{"formula": "p-chloranil (C6Cl4O2)", "xc": "r²SCAN+D3(BJ)", "a-axis length [Å]": 8.515, "b-axis length [Å]": 5.625, "c lattice constant [Å]": 8.661, "mass density [g cm⁻³]": 2.049, "average nearest-neighbor distance ⟨dNN⟩ [Å]": 1.418, "∠(a, c) of the conventional cell [degrees]": 106.1, "measured": "a = 8.575, b = 5.69, c = 8.7 Å (single crystal, 100 K, single-crystal X-ray diffraction, on the paper's own axes)"}
{"formula": "SrMgSi", "sg": "Pnma", "case": "-1% uniaxial strain along [100]", "xc": "revM11", "remark": "doubtful", "theoretical minimum direct energy gap [eV]": 4.237}
{"formula": "trigonal Al8P3Sb5", "sg": "P3m1, #156", "xc": "PET-OMAD-S (machine-learned potential)", "atomic volume [Å³ per atom]": 25.6}
{"formula": "orthorhombic YFeC2", "sg": "Amm2, #38", "xc": "HSE03", "theoretical electronic band gap [eV]": 0.00}
{"formula": "hexagonal Mg3S2Te", "sg": "P6_3mc, #186", "xc": "SevenNet-0 (machine-learned potential)", "bulk modulus B [GPa]": 44}
{"formula": "cubic TiPdGe", "sg": "F-43m, #216", "xc": "PBEsol", "atomic volume [Å³ per atom]": 17.0, "measured": "TiPdGe (P-62m): volume = 15.52 Å³/atom (293 K, diffraction)"}
{"formula": "rhombohedral Zn3GaFeO6", "sg": "R3m, #160", "xc": "EV93", "near-Fermi-level density of states (DOS, window half-width ≈ 0.4 eV) [states/eV per atom]": 0.226, "spin polarization near the Fermi level [%]": -65.11, "largest on-site spin moment [μ_B]": 2.408}
{"formula": "BaMgYTaO6", "sg": "F-43m", "xc": "PBEsol", "ΔHf [eV per atom]": -2.98}
{"formula": "tetragonal Ti7Ru", "sg": "I4/mmm, #139", "xc": "r²SCAN+SOC", "ΔHf [eV per atom]": -0.13}
{"formula": "orthorhombic CdHg4Se3STe", "sg": "C222_1, #20", "xc": "vdW-DF3-opt1", "remark": "doubtful: it includes the strain energy of another functional's geometry", "ΔHf [eV per atom]": -0.21}
{"formula": "tetradymite (Bi2Te2S)", "xc": "PBEsol+D3(BJ)", "theoretical electronic band gap [eV]": 0.00, "measured": "band gap = 0.22 eV (polycrystal, from the Seebeck coefficient against temperature)"}
{"formula": "hexagonal In5C3N", "sg": "P6_3mc, #186", "xc": "vdW-DF2", "atomic volume [Å³ per atom]": 18.8}
{"formula": "hexagonal Mg2CaBN3", "sg": "P6_3/mmc, #194", "xc": "r2SCAN", "atomic volume [Å³ per atom]": 14.4}
{"formula": "monoclinic Ir3Co", "sg": "C2/m, #12", "case": "↑↑ spin arrangement", "xc": "PBEsol", "largest on-site spin moment [μ_B]": 1.116, "near-Fermi-level density of states (DOS, window half-width ≈ 0.4 eV) [states/eV per atom]": 1.136, "spin polarization near the Fermi level [%]": -6.65}
{"formula": "rhombohedral Lu3YO6", "sg": "R-3, #148", "xc": "r²SCAN-L", "theoretical electronic band gap [eV]": 4.05}
{"formula": "Cd3SbI3", "sg": "Pm-3m", "xc": "PET-OMat-S (machine-learned potential)", "frequency of the lowest Γ-point optical mode (negative values denote imaginary frequencies) [cm⁻¹]": 11.86}
{"formula": "Fe5Co2Ni", "sg": "I4/mmm", "case": "+1% biaxial strain in the (001) plane", "xc": "EAM (force field)", "atomic volume [Å³ per atom]": 11.6}
{"formula": "MgPb3SnS5", "sg": "R3m", "xc": "MACE-MPA-0 (machine-learned potential)", "elastic stiffness constant C44 [GPa]": 35.70, "Poisson's ratio (Voigt–Reuss–Hill average)": 0.310, "speed of sound (longitudinal, polycrystalline) [km s⁻¹]": 3.679, "aggregate shear-wave velocity VS [km s⁻¹]": 1.931, "elastic-constant Debye temperature TD [K]": 220.4}
{"formula": "trigonal Be2Hg6S5Se3", "sg": "P3m1, #156", "xc": "HSE06", "theoretical electronic band gap [eV]": 0.37}
{"formula": "Al5N3As2", "sg": "R3m", "case": "on the lattice of Ga5N3As2", "xc": "PBEsol", "average nearest-neighbor distance ⟨dNN⟩ [Å]": 2.054, "mean radius of the first coordination shell around the aluminum site [Å]": 2.120}
{"formula": "orthorhombic ZrNbCN", "sg": "Pmma, #51", "xc": "TM", "R at 589 nm [%]": 38.01, "index of refraction n for 589 nm light": 2.424, "k at 589 nm": 1.979, "index of refraction n for 193 nm light": 2.187, "k at 193 nm": 2.316}
{"formula": "monoclinic NbSnSe4", "sg": "C2/m, #12", "case": "at the lattice parameters of NbSnS4", "xc": "r²SCAN+D3(BJ)", "average nearest-neighbor distance ⟨dNN⟩ [Å]": 2.586, "average Se-site bond length (3 nearest neighbors) [Å]": 2.624}
{"formula": "monoclinic Nb2SnS6", "sg": "C2/m, #12", "xc": "r²SCAN-L", "remark": "doubtful: it includes the strain energy of another functional's geometry", "ΔHf [eV per atom]": -0.92}
{"formula": "orthorhombic ZnSiO3", "sg": "Ibam, #72", "case": "uniaxially strained by -1% along [001]", "xc": "r2SCAN", "average ε∞": 2.556, "isotropically averaged refractive index n(λ → ∞)": 1.599, "measured": "unstrained ZnSiO3 (amorphous): refractive index = 1.65 (at 589 nm)"}